Calculated properties

LaNi2BO6 in R32 by PBE+U -> near-Fermi-level density of states (DOS, window half-width ≈ 0.2 eV) 0.271 states/eV per atom, spin polarization near the Fermi level 92.50 %, maximum atom-resolved spin moment 1.679 μ_B
cubic Ga4C in P-43m, at 4 GPa by LDA -> near-Fermi-level density of states (DOS, window half-width ≈ 0.2 eV) 0.311 states/eV per atom
Ga3PAsSb in Cm by PET-OMat-S+D3(BJ) (machine-learned potential) -> VRH shear modulus G 37.09 GPa, modulus of elasticity (Hill average) 93.10 GPa, νH 0.255, HV (empirical estimate) 5.601 GPa, aggregate compressional wave velocity VP 4.709 km s⁻¹, transverse sound velocity vt of the polycrystalline aggregate 2.700 km s⁻¹
trigonal TaSi3C4 in P3m1 by LDA -> near-Fermi-level density of states (DOS, window half-width ≈ 0.2 eV) 0.303 states/eV per atom
hexagonal Mo2WTaAs4 in P-6m2 by SevenNet-l3i5 (machine-learned potential) -> volume 20.5 Å³/atom
NaCrN2 in I-42d, +0.8% biaxial strain in the (001) plane by PBE -> cell parameter a 5.160 angstrom, lattice constant c 8.181 angstrom, density 3.141 g cm⁻³, ⟨dNN⟩ 1.963 angstrom, shortest bond length from Cr to its first coordination sphere 1.778 angstrom, longest Cr–X distance (X = first-shell neighbor) 1.778 angstrom
tetragonal Ti2CS2 in I4/mmm, -1% biaxial strain in the (001) plane by PBE+D3(BJ) -> cell parameter a 4.008 angstrom, density 3.475 g cm⁻³, ⟨dNN⟩ 2.211 angstrom, shortest bond length from C to its first coordination sphere 2.004 angstrom, longest C–X distance (X = first-shell neighbor) 2.004 angstrom, strain perpendicular to the (001) plane 1.109 %
hexagonal-diamond germanium, +1.2% biaxial strain in the (0001) plane by Tersoff (force field) (remark: without LO-TO splitting) -> maximum zone-center phonon frequency (no LO-TO splitting) 326 cm-1; vs experimental value: unstrained Ge (4-layer polytype, P63/mmc): highest zone-centre phonon 299 cm⁻¹ (powder, Raman)
orthorhombic Zr3PbC2Ge2 in Cmm2 by PBEsol -> near-Fermi-level density of states (DOS, window half-width ≈ 0.2 eV) 0.575 states/eV per atom
B2 AgGd in Pm-3m by LDA (remark: doubtful) -> near-Fermi-level density of states (DOS, window half-width ≈ 0.2 eV) 1.137 states/eV per atom, spin polarization near the Fermi level -25.13 %
monoclinic GeTi2O6 in C2 by r2SCAN -> formation energy per atom -2.72 eV per atom
trigonal GaIn2Se4 in P3m1 by PBE+D3(BJ) -> volume 27.2 Å³/atom
orthorhombic Ti2CaBaO6 in Imm2 by rigid-ion Morse (force field) (remark: doubtful) -> VRH shear modulus G 95.37 GPa, modulus of elasticity (Hill average) 240.7 GPa, single-crystal elastic constant C11 251.5 GPa, single-crystal elastic constant C12 126.8 GPa, single-crystal elastic constant C44 126.8 GPa, νH 0.262
orthorhombic Cu2Ni in Immm by PBEsol -> cell parameter a 2.492 angstrom, lattice constant b 3.540 angstrom, lattice constant c 7.497 angstrom, density 9.327 g cm⁻³, ⟨dNN⟩ 2.485 angstrom
In3Ga2AlP6 in P3m1 by PBEsol -> volume 22.7 Å³/atom
rhombohedral Bi2Sb2Se3Te3 in R3m, -1% uniaxial strain along [1-100] by SevenNet-l3i5+D3(BJ) (machine-learned potential) -> E(ε) − E(0) 0.339 meV atom⁻¹, σ_uniaxial (tensile > 0) -0.363 GPa
monoclinic PbSn3Ge4Si4 in Cm, +1% uniaxial strain along [010], other dimensions held by r2SCAN -> E(ε) − E(0) 0.906 meV atom⁻¹, σ_uniaxial (tensile > 0) 1.233 GPa
rhombohedral double perovskite TaBiBa2O6 by SevenNet-l3i5 (machine-learned potential) (remark: doubtful: the cell is unstable against strain in DFT) -> single-crystal elastic constant C44 28.11 GPa, νH 0.443, aggregate compressional wave velocity VP 4.320 km s⁻¹, transverse sound velocity vt of the polycrystalline aggregate 1.387 km s⁻¹, Debye temperature from elastic constants 185.7 K
trigonal WHfN2 in P-3m1 by SevenNet-l3i5 (machine-learned potential) -> volume 11.3 Å³/atom
hexagonal ZnGeN2 (zinc germanium dinitride) in P-6m2 by vdW-DF-cx -> volume 12.6 Å³/atom; vs experimental value: ZnGeN2 (Pna21): volume 11.40 Å³/atom (diffraction)
Cd2PbSnS4 in Cmmm by PBE (remark: doubtful: it includes the strain energy of another functional's geometry) -> formation energy per atom -0.45 eV per atom
Mn2Ta Laves phase by CHGNet 0.3.0 (machine-learned potential) (remark: without LO-TO splitting) -> maximum zone-center phonon frequency (no LO-TO splitting) 203 cm-1
rhombohedral Ge3Si2 in R-3m, +1.2% biaxial strain in the (0001) plane by r2SCAN -> E(ε) − E(0) 3.914 meV atom⁻¹, direction-averaged in-plane stress σip (positive for tension) 2.368 GPa
monoclinic Al2Ga3InN6 in Cm, +3% biaxial strain in the (010) plane by HSE06@PBE -> calculated lowest direct bandgap 2.427 eV